Calculated properties

When SnPbSi6C4Ge4 (Pm) is calculated with r2SCAN+rVV10 (remark: doubtful: it includes the strain energy of another functional's geometry), the formation energy is 0.40 eV per atom.
We ran PBEsol on the titanium vanadium silicide TiVSi₄ (F222, No. 22) (remark: doubtful: it includes the strain energy of another functional's geometry) and found that its formation energy is -0.60 eV per atom.
We ran SevenNet-l3i5+D3(BJ) (machine-learned potential) on a 2D sheet of Zn₂PI (R3m, No. 160) (thickness 1 layer) and found that its formation energy is -0.31 eV per atom.
Experimentally, AuCu3 (Pm-3m) has a formation enthalpy of -29 kJ/mol (320 K). We ran PBEsol on L12 AuCu₃ and found that its formation energy is -0.05 eV per atom.
When the tungsten vanadium molybdenum oxide WV₂MoO₁₀ (P-4, No. 81) is calculated with vdW-DF-C09 (remark: doubtful: it includes the strain energy of another functional's geometry), the formation energy is -2.34 eV per atom.
When HfNb2TiC4 (C2/m) is calculated with PBEsol, the formation energy is -0.81 eV per atom.
When a 2D sheet of Hf₃S₂Se₂Te₂ (C2/m, No. 12) (thickness 1 layer) is calculated with LDA (remark: doubtful: it includes the strain energy of another functional's geometry), the formation energy is -1.24 eV per atom.
When the scandium gallium yttrium nitride Sc₂Ga₂YN₅ (I-4m2, No. 119) is calculated with PET-OMAD-S (machine-learned potential), the formation energy is -1.19 eV per atom.